LaNiSnGe2 (space group I4mm) by SevenNet-l3i5 (machine-learned potential) => bulk modulus K 84 GPa
VNbO4 (space group P-4m2) by RPA@r2SCAN => E$_{form}$ -2.55 eV/atom
YCuS$_2$ (yttrium copper sulfide) (space group C2/m) by DD-r2SCANH => calculated smallest direct gap 2.734 eV
KReF$_6$ (potassium rhenium fluoride) (space group Fm-3m), +2% uniaxial strain parallel to [110] by GGA-PBEsol (remark: doubtful: the average over energy may be far from the value at the Fermi level itself, and can even change the other way) => DOS near E$_F$ (about ±0.2 eV) 1.018 states/eV per atom
Cs$_2$LiRhF$_6$ (cesium lithium rhodium fluoride) (space group P-3m1) by HSE06 => calculated VBM–CBM gap 4.80 eV
Hf$_4$WN$_4$ (hafnium tungsten nitride) (space group I4/m), (100)-plane biaxial strain: +3.6% by r²SCAN (remark: doubtful) => elastic strain energy 46.98 meV atom⁻¹
SrAuAs (strontium gold arsenide) (space group P-6m2) by GGA-PBEsol => volume per atom 24.2 A^3/atom
CTe$_2$ (space group P4$_2$/mnm), under 2 GPa by B3LYP => calculated smallest direct gap 1.995 eV
Zr-Pt-Cu compound Zr$_4$PtCu (space group I422), (100)-plane biaxial strain: -1% by EAM (force field) => volume per atom 19.5 A^3/atom
SnGeO2 (space group Pc), -0.5% biaxial strain in the (010) plane by r2SCAN+rVV10 => lattice constant a 4.869 angstrom, unit-cell edge length b 5.471 angstrom, unit-cell parameter c 5.132 angstrom, density ρ 5.428 g/cm³, mean distance to the closest neighbouring atom 1.960 angstrom, shortest Ge nearest-neighbour distance 1.885 angstrom
LaRuMnSi$_2$ (lanthanum ruthenium manganese silicide) (space group C2) by GGA-PBEsol => volume per atom 17.0 A^3/atom
BaNbAs$_2$ (barium niobium arsenide) (space group R-3m) by optB88-vdW (remark: doubtful: it includes the strain energy of another functional's geometry) => E$_{form}$ -0.71 eV/atom
Ir-Ni-Ag-Al compound IrNi$_3$Ag$_6$Al$_2$ (space group P3m1) by GGA-PBEsol => E$_{form}$ 0.10 eV/atom
MgTiO$_3$ (magnesium titanium oxide) (space group R32), R32 ordering, 75% unlike pairs by rigid-ion Morse (force field) => volume per atom 10.5 A^3/atom; vs experiment: MgTiO3 (R-3): volume 10.25 Å³/atom (diffraction)
ScFeC2 (space group Amm2) by SOGGA11 => magnetic moment per atom 0.23 μB per atom
La-Ir-Cu-Ga compound La$_2$Ir$_3$CuGa$_4$ (space group P-4m2), (110)-plane biaxial strain: -1% by HSE06 => DOS near E$_F$ (about ±0.2 eV) 0.589 states/eV per atom, mean in-plane stress (negative in compression) -0.343 GPa
FeNbF$_6$ (iron niobium fluoride) (space group Fm-3m), under 6 GPa by rVV10 => magnetic moment per atom 0.38 μB per atom
LaIr2Ga2 (space group P4/nmm) by HSE06 => volume per atom 18.9 A^3/atom
Sc$_2$Hg$_3$Sb$_4$ (scandium mercury antimonide) (space group P-43m), +3.6% uniaxial strain parallel to [110] by HSE06 => calculated smallest direct gap 1.013 eV
KRbCd2Sb2Cl12 (space group C2) by LDA => effective mass of electrons 1.07 m0
La$_2$Hf$_2$O$_7$ (lanthanum hafnium oxide) (space group C2/m) by HSE06 => calculated VBM–CBM gap 5.66 eV; vs experiment: La2Hf2O7 (pyrochlore, Fd-3m): optical gap 5.55 eV (film, indirect, annealed at 950 C, transmittance Tauc plot)
RbLiSe (space group P4/nmm), +2.4% uniaxial strain along [100], other dimensions held by PET-OMat-S+D3(BJ) (machine-learned potential) => elastic strain energy 1.990 meV atom⁻¹, uniaxial tensile stress (negative in compression) 1.031 GPa
NiAgIr6 (space group P4/mmm) by r2SCAN-L => magnetic moment per atom 0.44 μB per atom
UPAs (space group P4/nmm) by GGA-PBEsol => DOS near E$_F$ (about ±0.2 eV) 1.500 states/eV per atom, spin polarization ratio near the Fermi energy 68.93 %, largest atomic spin magnetic moment 1.145 μB